N12 run on Li3H3P2 (Pm) finished: conduction-band effective mass = 0.56 mₑ
DFT-LDA run on Rh3CuNi4 (P4/mmm), same cell size and shape as Rh3CuAl4 finished: density of states within about 0.2 eV of the Fermi energy = 1.908 states/eV per atom, maximum local spin moment = 0.000 μ_B
MS-B86bl run on Ti6In2O (P4/mmm) finished: formation energy = -0.70 eV/atom
r2SCAN+rVV10 run on ZrTiSe2Te2 (P3m1), ε_[11-20] = -1%, uniaxial finished: density of states within about 0.2 eV of the Fermi energy = 0.281 states/eV per atom
r2SCAN+D3(BJ) run on AsF4 (P1), at 6 GPa (remark: without LO-TO splitting) finished: highest Γ-point phonon frequency = 764 1/cm
r²SCAN run on wurtzite magnesium selenide (P63mc), -3% (10-10) biaxial strain finished: cell volume per atom = 25.5 Å3/atom
r²SCAN run on TaMo2Cu6Al3 (Cmmm) finished: density of states within about 0.4 eV of the Fermi energy = 0.354 states/eV per atom, frequency of the highest optical mode at Γ in the computed cell = 367.6 1/cm, ΔE_mix vs. P4/mmm TaCu2Al and P4/mmm MoCu2Al = -16.79 meV per atom
rMS-RPBEl run on Hf2ZrGa3Al6 (Fmmm) finished: cell volume per atom = 17.4 Å3/atom
GGA-PBEsol run on magnesium phosphide (P-3m1) finished: unit-cell edge length a = 4.136 angstrom, c = 6.481 angstrom, ρ_calc = 2.332 g/cm³, mean nearest-neighbor separation = 2.579 angstrom [experiment: Mg3P2 (Ia-3): density 2.05 g/cm³]
r²SCAN run on Ca2Pd2Sn (Immm) finished: resistivity ρ at 300 K = 16.4 μΩ·cm
vdW-DF-cx run on ordered AlP0.8Sb0.2 (R3m), same cell size and shape as Al5As4Sb finished: theoretical VBM–CBM gap = 0.34 eV
DFT-LDA run on Ba2TiPdO6 (Fm-3m) finished: hole effective mass m_h* harmonically averaged over directions = 2.531 mₑ
r2SCAN+D3(BJ) run on Zr2SnPtSe8 (P3m1), +1% biaxial strain in the (0001) plane (remark: without LO-TO splitting) finished: highest Γ-point phonon frequency = 261 1/cm
r2SCAN+rVV10 run on CaRhNiGa2 (I-4m2) finished: theoretical VBM–CBM gap = 0.00 eV
AM05 run on Mn2CoGa (P4mm), on the lattice of Mn2CoAl (remark: doubtful) finished: density of states within about 0.2 eV of the Fermi energy = 0.475 states/eV per atom, ⟨v_F⟩ = 1.899 10⁵ m/s, spin polarisation near the Fermi level = 71.35 %, maximum local spin moment = 2.196 μ_B
r²SCAN run on niobium (Im-3m) finished: density of states within about 0.2 eV of the Fermi energy = 1.471 states/eV per atom, ⟨v_F⟩ = 5.784 10⁵ m/s, free-carrier plasma energy averaged over all directions = 9.280 eV, orientationally averaged ρλ figure of merit = 3.960 10⁻¹⁶ Ω m² [experiment: plasma energy 7.91 eV (from infrared Drude fit, optical), product of resistivity and mean free path 3.7 10⁻¹⁶ Ω m² (the empirical constant of Goodman and Kuhn)]
r²SCAN run on SrAuCuSi2 (I-4m2) finished: density of states within about 0.2 eV of the Fermi energy = 0.297 states/eV per atom, free-carrier plasma energy averaged over all directions = 5.551 eV, ω_p (basal plane) = 5.259 eV, c-axis Drude plasma frequency = 6.094 eV, orientationally averaged ρλ figure of merit = 13.84 10⁻¹⁶ Ω m², ρ_0λ within the basal plane = 15.47 10⁻¹⁶ Ω m²
GGA-PBEsol run on hexagonal InGaO3 (P63/mmc) finished: cell volume per atom = 11.5 Å3/atom [experiment: volume 11.42 Å³/atom (diffraction)]
N12 run on ordered CdSe0.25Te0.75 (Pmm2) finished: formation energy = -0.41 eV/atom
SevenNet-l3i5+D3(BJ) (machine-learned potential) run on Mo2SSe2Te (Pm), (001) biaxial strain, ε_∥ = +2%, ε_⊥ = 0 finished: strain-induced change in total energy = 9.882 meV per atom, average in-plane normal stress (+ tensile, − compressive) = 3.738 GPa
HSE run on TiMoPd (P4/nmm) finished: cell volume per atom = 15.4 Å3/atom
vdW-DF-cx run on Al3PAs2 (P63mc) (remark: doubtful: it includes the strain energy of another functional's geometry) finished: formation energy = -0.51 eV/atom
GGA-PBEsol run on zinc silicon nitride (R-3m), ε_[11-20] = +1%, uniaxial finished: cell volume per atom = 8.6 Å3/atom
r2SCAN+D3(BJ)-ATM run on InSiO3 (P-31m) finished: cell volume per atom = 13.4 Å3/atom